Simulation summary

MS2 run on hexagonal TiS (titanium monosulfide) [No. 194], -0.5% [0001] uniaxial strain finished: mean density of states in a window of roughly ±0.2 eV centred on EF = 0.572 states/eV per atom, avg. Fermi velocity vF = 2.730 10⁵ m/s
PBE+D3 run on K3Na3Cu6As4 [Cm], -0.75% biaxial strain in the (001) plane finished: direction-averaged hole mass mh (harmonic mean) = 0.451 mₑ
DFT-PBEsol run on M'-type lutetium tantalate, -1% [010] uniaxial strain finished: volume = 12 A^3/atom [lab value: unstrained LuTaO4 (P2/c): volume = 11.92 Å³/atom (diffraction)]
DFT (LDA) run on hexagonal VNb2N3 [No. 187] finished: mean density of states in a window of roughly ±0.4 eV centred on EF = 0.214 states/eV per atom
DFT (LDA) run on monoclinic ordered Ge0.5Si0.5O2 [No. 5] finished: direction-averaged hole mass mh (harmonic mean) = 4.517 mₑ
TPSS run on hexagonal ordered Si0.5Sn0.5 [No. 186], under biaxial strain of +0.5% in the (0001) plane finished: E_strained − E_unstrained = 0.606 meV atom⁻¹, mean in-plane stress (negative in compression) = 0.681 GPa
DFT-PBEsol run on YAlInN3 [P3m1] finished: lattice parameter a = 3.232 Å, c lattice constant = 7.784 Å, ρ = 6.431 g cm⁻³, average distance from each atom to its closest neighbor = 2.235 Å
rev-vdW-DF2 run on WAg [Pm-3m], at 2 GPa finished: volume = 16 A^3/atom
DFT-PBEsol run on hexagonal GaTi2 [No. 194], +1% [11-20] uniaxial strain finished: mean density of states in a window of roughly ±0.2 eV centred on EF = 1.166 states/eV per atom, E_strained − E_unstrained = 0.969 meV atom⁻¹, tension-positive uniaxial stress = 1.857 GPa
DFT (LDA) run on tetragonal ordered Hf0.5Zr0.5GeO4 [No. 82] finished: calculated electronic band gap = 3.7 eV
DFT-PBEsol run on trigonal PdS2 (palladium disulfide) [No. 164], P = 3 GPa finished: lattice parameter a = 3.543 Å, c lattice constant = 4.369 Å, ρ = 5.962 g cm⁻³, average distance from each atom to its closest neighbor = 2.381 Å, ⟨d⟩ from the S site to its 3 NNs = 2.381 Å [lab value: PdS2 (phase not stated): density = 4.92 g/cm³ (phase prepared at 63 kbar, 1450 C, pycnometry)]
DFT-PBEsol run on tetragonal SnSi2Ge3 [No. 119] finished: lattice parameter a = 4.039 Å, c lattice constant = 17.25 Å, ρ = 4.636 g cm⁻³, average distance from each atom to its closest neighbor = 2.451 Å